DFT (PBE) predicts that AlBNP in Pm has a lattice constant a of 5.286 angstrom, a lattice parameter b of 3.164 angstrom, a unit cell dimension c of 5.665 angstrom, a crystal density of 2.902 g/cm³, a mean nearest-neighbour distance of 1.772 angstrom and a conventional unit-cell parameter β of 91.13 degrees.
DFT (PBE) predicts that SnSi4Ge5 in Cm (+0.75% uniaxial strain along [010]) has a theoretical electronic band gap of 0.36 eV.
DFT (PBEsol) gives the vanadium molybdenum carbide VMo3C2 in Pc, No. 7 ((001) biaxial strain, ε = -2%) a theoretical electronic band gap of 0.00 eV.
DFT (PBEsol) gives Sc2BN3 in P-3m1, No. 164 a formation energy of -0.93 eV per atom.
DFT (PBE) predicts that a 2D sheet of ordered In0.75Ga0.25Se (uniaxial ΔL/L0 = +4.8% along the in-plane direction orthogonal to a shortest lattice vector) has an ionisation energy of 5.84 eV.
HSEsol gives InMnBr3 in R3m (remark: not the ground state) a net magnetization of 1.00 μB per atom.
PET-OMat-S (machine-learned potential) predicts that ordered NiGe0.25Si0.75 in R3, No. 146 ((0001) biaxial strain, ε = -1.2%) has an elastic strain energy of 1.887 meV/atom and an average in-plane stress (σxx + σyy)/2 (tensile > 0) of -2.165 GPa.
rev-vdW-DF2 predicts that Y3Al2InN6 in P31m has an electron effective mass m* of 0.23 m_0.
DFT (PBEsol) predicts that PdPt3O3Te in Pm, No. 6 has an average distance from the O site to its 4 nearest neighbors of 2.122 angstrom.
EAM (force field) predicts that TaW7 in C2/m (-1.5% biaxial strain in the (001) plane) has an elastic strain energy of 12.27 meV/atom and an average in-plane stress (σxx + σyy)/2 (tensile > 0) of -8.278 GPa.
PET-OMat-S (machine-learned potential) gives B2 TiRu (uniaxially strained by -1.2% along [110]) a mean atomic volume of 14.5 Å^3/atom. In the lab, unstrained TiRu (Pm-3m) shows a volume of 14.47 Å³/atom (diffraction).
PBE+D3(BJ) predicts that InBNAs in P-6m2, No. 187 has a minimum optical phonon frequency ω_min at the Γ point (imaginary modes negative) of -109.8 1/cm.
DFT (PBEsol) predicts that the titanium niobium aluminum carbide Ti2NbAlC2 in P3m1, No. 156 (remark: doubtful: it includes the strain energy of another functional's geometry) has a formation energy of -0.79 eV per atom.
PET-MAD-S 1.6 (machine-learned potential) gives Cs3RbF4 in Cmmm a formation energy of -2.88 eV per atom.
HSE06 hybrid DFT gives alpha-Ga4GeO8 in C2/m a theoretical electronic band gap of 4.18 eV.
r2SCAN meta-GGA predicts that YNbCS in R3m (on the lattice of ScNbCS) has a theoretical electronic band gap of 0.00 eV.